RhNiCuSn [F-43m] by PET-OMat-S (machine-learned potential) -> lowest optical phonon at the zone centre (negative if imaginary) 140.2 cm⁻¹
cubic Ba3NF3 [Pm-3m] by GGA-PBEsol -> formation energy -2.61 eV per atom
MoVIr2 [P4/mmm] by r²SCAN -> density of states within about 0.2 eV of the Fermi level 0.835 states/eV per atom, mean Fermi velocity 4.717 10⁵ m/s, Drude plasma energy (mean over directions) 7.276 eV, Drude plasma energy (in the basal plane) 7.654 eV, Drude plasma energy (along c) 6.454 eV, resistivity times mean free path, ρλ (mean over directions) 6.036 10⁻¹⁶ Ω m²
orthorhombic ordered Mg0.25Cd0.75Se0.25Te0.75 [Amm2] by HSE -> formation energy -0.74 eV per atom
triclinic SnPbAuCl7 [P1] by r²SCAN -> volume 28.5 Å³ per atom
orthorhombic CaAg [Cmcm] by GGA-PBEsol -> volume 25.8 Å³ per atom; vs experiment: volume = 27.05 Å³/atom (diffraction)
tetragonal ordered Ir2Ge0.5Si0.5 [P4mm] by HSE -> calculated band gap 0.00 eV
Li3Zn [Fm-3m] by GGA-PBEsol (remark: doubtful: two programs disagree under PBEsol) -> phonon-limited resistivity at 300 K 19.5 μΩ cm
Al6BAs7 [R3m] by GGA-PBEsol -> electron effective mass 0.10 electron masses
trigonal HfSSe [P3m1], (0001) plane strained biaxially by -1.6% by mTASK -> calculated band gap 0.94 eV
orthorhombic SiSeS [I2_12_12_1] by PBEsol+D3 -> volume 22.7 Å³ per atom
orthorhombic YZrIr2Ga [F222] by GGA-PBEsol -> volume 19.3 Å³ per atom